{"formula": "PtNaRbC2", "sg": "P3m1", "xc": "DFT (r2SCAN)", "calculated lowest direct band-gap energy E_dir [eV]": 0.736}
{"formula": "SnScTe3", "sg": "P-31m", "xc": "HSE06+D3(BJ)", "calculated lowest direct band-gap energy E_dir [eV]": 0.904}
{"formula": "ordered AlAs0.25Sb0.75", "sg": "R3m", "xc": "DFT (r2SCAN)", "calculated lowest direct band-gap energy E_dir [eV]": 0.839}
{"formula": "ordered In2Sb0.5As2.5", "sg": "Imm2", "case": "in the unit cell of In4GaAs5", "xc": "r2SCAN+SOC", "remark": "doubtful: the gap is so narrow that the bands may be crossed or inverted", "calculated lowest direct band-gap energy E_dir [eV]": 0.416}
{"formula": "MgCd2ZnSO3", "sg": "Pm", "case": "+0.8% uniaxial strain along [010]", "xc": "hybrid DFT (HSE06)", "calculated lowest direct band-gap energy E_dir [eV]": 1.763, "ΔE vs. the undeformed cell [meV/atom]": 0.279, "stress along the uniaxial loading direction (positive for tension) [GPa]": 0.705}
{"formula": "PbZrMgO5", "sg": "P-1", "xc": "hybrid DFT (HSE06)", "calculated lowest direct band-gap energy E_dir [eV]": 3.136}
{"formula": "Na2ZnSiSe4", "sg": "I-4", "xc": "DSH", "calculated lowest direct band-gap energy E_dir [eV]": 4.029}
{"formula": "hexagonal Na3Sb", "xc": "GW (G0W0@HSE06)", "calculated lowest direct band-gap energy E_dir [eV]": 1.409, "observed": "band gap 1.1 eV (hexagonal, n-type photocathode)"}
{"formula": "alpha-V2O5", "sg": "Pmmn", "case": "(100) plane strained biaxially by +1.5%", "xc": "r2SCAN+rVV10", "calculated lowest direct band-gap energy E_dir [eV]": 2.467, "observed": "unstrained V2O5 (Pmmn): smallest direct gap 2.3 eV (powder, diffuse reflectance)"}
{"formula": "c-BN", "case": "[110]–[001] shear strain: +1.5%", "xc": "sX-LDA", "calculated lowest direct band-gap energy E_dir [eV]": 10.33, "observed": "BN (hexagonal (h-BN), P63/mmc): smallest direct gap 6.4 eV (film, 300 K, photocurrent spectroscopy)"}
{"formula": "Al3InAsSb3", "sg": "Cm", "xc": "GW (G0W0@HSE06)", "calculated lowest direct band-gap energy E_dir [eV]": 1.291}
{"formula": "K3Br2Cl", "sg": "Cmcm", "xc": "hybrid DFT (HSE06)", "calculated lowest direct band-gap energy E_dir [eV]": 5.722}